{"compound": "orthorhombic BiCoO₂S", "space_group": "Pmm2", "system": "at 4.5 GPa", "method": "SCAN", "net moment [μB per atom]": 0.00}
{"compound": "tetragonal SrMnBi₂", "space_group": "I4̄m2", "system": "[110] axis strained uniaxially by +0.75%", "experiment": "unstrained SrMnBi2 (I4/mmm): volume 30.32 Å³/atom (diffraction)", "method": "MACE-MPA-0 (machine-learned potential)", "volume [Å³ per atom]": 30.6}
{"compound": "MnFeP₂O₆", "system": "freestanding sheet", "method": "HSE", "computed band gap [eV]": 0.00}
{"compound": "KI", "space_group": "Fm-3m", "experiment": "electron mass 0.536 m_e (polaron mass, cyclotron resonance)", "method": "GGA-PBE", "mean electron mass [electron masses]": 0.34}
{"compound": "AgCuIn", "space_group": "P3m1", "method": "GGA-PBE", "volume [Å³ per atom]": 17.9}
{"compound": "orthorhombic Ba₃ZrSn₂O₉", "space_group": "Cmmm", "system": "lattice fixed to that of Ba₃ZrTi₂O₉", "method": "r²SCAN", "computed band gap [eV]": 3.66}
{"compound": "monoclinic AuCo₂BiO₄", "space_group": "C2/m", "method": "PET-OMat-S (machine-learned potential)", "volume [Å³ per atom]": 12.3}
{"compound": "triclinic ordered Zr₀.₂₅Ti₀.₇₅O₂", "space_group": "P1", "system": "(001) plane strained biaxially by -1%", "method": "LDA", "computed smallest direct gap [eV]": 2.596}
{"compound": "wurtzite GaAs", "space_group": "P6₃mc", "experiment": "GaAs (P63mc): highest zone-centre phonon 267 cm⁻¹ (nanostructure, Raman scattering at room temperature)", "method": "LDA", "remark": "without LO-TO splitting", "top optical phonon [cm⁻¹]": 275}
{"compound": "Sr2Gd2Pd5P5", "space_group": "Cmcm", "method": "PBE+U", "largest spin moment on one atom [μB]": 6.910}
{"compound": "Ga2O3", "space_group": "P-4m2", "method": "LDA+U", "density of states within about 0.2 eV of the Fermi level [states/eV per atom]": 0.152}
{"compound": "Nb2O5", "space_group": "P21/m", "system": "-2.4% uniaxial strain along [100]", "experiment": "unstrained Nb2O5 (phase not stated): band gap 3.4 eV (approximate)", "method": "HSE06@PBE", "computed band gap [eV]": 4.52}
{"compound": "tetragonal TeSe", "space_group": "P4/mmm", "method": "PET-OMAD-S (machine-learned potential)", "remark": "without LO-TO splitting", "top optical phonon [cm⁻¹]": 137}
{"compound": "orthorhombic MnCoNi₂", "space_group": "Pmmm", "system": "[100] axis strained uniaxially by -1%", "method": "SevenNet-l3i5 (machine-learned potential)", "energy relative to the unstrained cell [meV/atom]": 0.790, "uniaxial stress, positive in tension [GPa]": -2.285}
{"compound": "rhombohedral NaAgClBr", "space_group": "R3m", "method": "HSE06@PBE", "computed smallest direct gap [eV]": 3.639}
{"compound": "TaNb2N3", "space_group": "C2/m", "system": "at 7.5 GPa", "method": "revPBE", "density of states within about 0.4 eV of the Fermi level [states/eV per atom]": 0.406}
{"compound": "rhombohedral AlNi", "space_group": "R3̄m", "system": "under biaxial strain of +4.5% in the (0001) plane, other dimensions fixed", "method": "PET-MAD-S 1.6 (machine-learned potential)", "energy relative to the unstrained cell [meV/atom]": 39.63, "mean in-plane stress, positive in tension [GPa]": 10.21}
{"compound": "TlBi", "space_group": "Pm-3m", "method": "GGA-PBEsol", "volume [Å³ per atom]": 29.3}
{"compound": "In2PAs", "space_group": "R-3m", "method": "GGA-PBEsol", "lowest optical phonon at the zone centre (negative if imaginary) [cm⁻¹]": 97.54}
{"compound": "tetragonal ordered Hf₀.₅Zr₀.₅Se₂", "space_group": "I4̄m2", "method": "r²SCAN", "volume [Å³ per atom]": 26.7}
{"compound": "hexagonal LaRhIn", "space_group": "P6̄2m", "method": "r²SCAN", "energy of formation [eV per atom]": -0.81}
{"compound": "monoclinic ordered MoS₀.₂₅Te₁.₇₅", "space_group": "Pm", "method": "rev-vdW-DF2", "lattice constant a [Å]": 6.031, "lattice constant b [Å]": 3.486, "lattice constant c [Å]": 13.98, "density [g/cm³]": 7.397, "mean distance to the nearest neighbour [Å]": 2.651, "β of the conventional cell [°]": 90.09}
{"compound": "EuAg3", "space_group": "Fm-3m", "method": "GGA-PBEsol", "mean Fermi velocity [10⁵ m/s]": 2.533, "largest spin moment on one atom [μB]": 6.499}
{"compound": "alpha-quartz SiO₂", "space_group": "P3₂21", "system": "(0001) plane strained biaxially by +1%", "method": "Tersoff (force field)", "energy relative to the unstrained cell [meV/atom]": 0.887, "mean in-plane stress, positive in tension [GPa]": 1.031}
{"compound": "tetragonal Ca₂TiGeN₄", "space_group": "I4̄", "method": "GGA-PBE", "computed smallest direct gap [eV]": 2.762}
{"compound": "4H-GeC", "space_group": "P63mc", "method": "GFN1-xTB (tight binding)", "volume [Å³ per atom]": 12.4}
{"compound": "trigonal Mg₄Ta₂Se₉", "space_group": "P3̄c1", "method": "GGA-PBEsol", "volume [Å³ per atom]": 22.8}
{"compound": "hexagonal TlSe", "space_group": "P6₃/mmc", "system": "(0001) plane strained biaxially by +1%", "experiment": "unstrained TlSe (I4/mcm): volume 28.02 Å³/atom (diffraction)", "method": "PET-OMAD-S (machine-learned potential)", "volume [Å³ per atom]": 32.6}
{"compound": "rhombohedral V₂Te₃", "space_group": "R3̄", "method": "GGA-PBE", "energy of formation [eV per atom]": -0.31}
{"compound": "orthorhombic W₂MoO₉", "space_group": "Cmmm", "method": "MACE-MPA-0 (machine-learned potential)", "remark": "without LO-TO splitting", "top optical phonon [cm⁻¹]": 926}
{"compound": "β-Y₂Si₂O₇", "system": "applied [010]–[100] shear of +1.12%", "method": "r²SCAN", "remark": "doubtful: the differences between the cells may be largely numerical noise or rounding", "mean electron mass [electron masses]": 0.52}
{"compound": "WC-type NbN", "space_group": "P6̄m2", "system": "[0001] axis strained uniaxially by +1%", "method": "LDA", "lowest optical phonon at the zone centre (negative if imaginary) [cm⁻¹]": 527.1}